1. monoclinic Ag₂CO₃(001), 14.8 Å film: HSE06@PBE calculated band gap 2.13 eV [expt.: bulk Ag2CO3 (monoclinic, P21/m): band gap 2.5 eV]
2. ScGaZnO4 (space group R3m), (11-20) surface, 4.9 Å film: HSE03 calculated band gap 3.81 eV
3. HfGe₃Si₂N₈ (space group Pm): PBE0@PBE calculated band gap 4.32 eV
4. stishovite (SiO₂), (110) surface plane, 6.0 Å film: HSE06@PBE calculated band gap 6.06 eV [expt.: bulk SiO2 (P42/mnm): optical gap 8.75 eV (single crystal, 290 K, optical absorption threshold)]
5. InGaAl₂N₄(11-20) (space group P3m1), 8.1 Å film: HSE06@PBE calculated band gap 2.35 eV
6. 10H-PbI₂, atomically thin sheet, 1 layer: PBE0@PBE calculated band gap 4.04 eV [expt.: PbI2 (R-3m): band gap 2.98 eV (film, 1 layer, scanning tunnelling spectroscopy)]
7. Au₂AgSn (space group Fm-3m): r²SCAN calculated band gap 0.00 eV
8. RbK5Cl6 (space group C2/m), (010) surface, 13.4 Å film: HSE06@PBE calculated band gap 5.66 eV
9. cubic BP(110), 19.2 Å film: GGA-PBE calculated band gap 0.35 eV [expt.: bulk BP (F-43m): band gap 2.0 eV (298 K)]
10. PbS, atomically thin sheet: HSE06@PBE calculated band gap 2.27 eV
11. PbSi3C3Sn (space group P3m1), sheet, 1 layer: rev-vdW-DF2 calculated band gap 0.00 eV
12. TiGe₃O₈ (space group P3m1): HSEsol calculated band gap 5.09 eV